Computed values

Measurements on GeS2 (P21/c) find a formation enthalpy of -125 kJ/mol, or -0.431 eV per atom (at 298 K, by fluorine bomb calorimetry). We ran r²SCAN+rVV10 on orthorhombic GeS2 and found that its formation energy is -0.4 eV per atom. When Ag4ZnGe2S7 [Cc] is calculated with HSE, the formation energy is -0.4 eV per atom. We ran r²SCAN on FeCoB [Fmmm] and found that its formation energy is -0.2 eV per atom. When K2Pb(SeO4)2 [R-3m] is calculated with r²SCAN+rVV10, the formation energy is -1.4 eV per atom. We ran r²SCANh on Sr5Cd3 [I4/mcm] and found that its formation energy is -0.3 eV per atom. When Pd4Au3 [Immm] is calculated with revTPSS, the formation energy is -0.1 eV per atom. When LuNiBC [P4/nmm] is calculated with r²SCAN, the formation energy is -0.6 eV per atom. When beta-SrGe(PO4)2 is calculated with r²SCAN+rVV10, the formation energy is -2.6 eV per atom. When Mg16ZrSn8Ge7P32 [I-4] is calculated with r²SCANh, the formation energy is -0.4 eV per atom. When BeGeN2 [Pmc21] is calculated with HSE, the formation energy is -0.7 eV per atom. When In24PaV7O56 [Fmm2] is calculated with r²SCAN, the formation energy is -2.0 eV per atom. When La3PdCl3 [I4132] is calculated with r²SCAN+rVV10, the formation energy is -1.8 eV per atom. When Ga2Si2O7 [P21/c] is calculated with PBE0, the formation energy is -2.5 eV per atom. We ran r²SCAN+rVV10 on Sc4IrIn3 [P4/mmm] and found that its formation energy is -0.6 eV per atom. We ran r²SCANh on Sr24ZrTi7O40 [I-4m2] and found that its formation energy is -3.2 eV per atom. When AgCdVO4 [Pnma] is calculated with r²SCAN, the formation energy is -1.8 eV per atom. When Mg3SeS2 [Cmc21] is calculated with HSE, the formation energy is -1.5 eV per atom. We ran r²SCAN on Mg2CdO3 [P-3m1] and found that its formation energy is -2.4 eV per atom. When Fe6Ni5Rh [Cmmm] is calculated with r²SCAN, the formation energy is -0.1 eV per atom. We ran r²SCAN on Zr5In2C3 [R-3m] and found that its formation energy is -0.9 eV per atom. When GaMoO2 [P2/c] is calculated with r²SCAN, the formation energy is -1.4 eV per atom. When Ho4Pd10In21 [C2/m] is calculated with r²SCAN, the formation energy is -0.6 eV per atom. We ran r²SCAN on Pu6HfO12 [R-3] and found that its formation energy is -3.6 eV per atom. When UIrSi [Pnma] is calculated with r²SCAN+rVV10, the formation energy is -0.8 eV per atom. When NdSeCl [P21/c] is calculated with r²SCAN+rVV10, the formation energy is -2.4 eV per atom. Experiment gives ZrN (fcc metal lattice, Fm-3m) a formation enthalpy of -365.3 kJ/mol (298 K). When ZrN [P-6m2] (ISPIN = 1) is calculated with r²SCAN+rVV10, the formation energy is -1.6 eV per atom. We ran r²SCAN+rVV10 on BiMgO3 [R3] and found that its formation energy is -1.8 eV per atom. We ran r²SCAN+rVV10 on Cd3BeS4 [P-43m] and found that its formation energy is -0.9 eV per atom. When PrInO3 [Pnma] is calculated with r²SCAN, the formation energy is -2.7 eV per atom. When CaPd5As2 [Immm] is calculated with r²SCAN, the formation energy is -0.6 eV per atom. When YbSi2 [P6/mmm] is calculated with r²SCAN, the formation energy is -0.5 eV per atom. We ran r²SCAN on Co3P [I-4] and found that its formation energy is -0.3 eV per atom.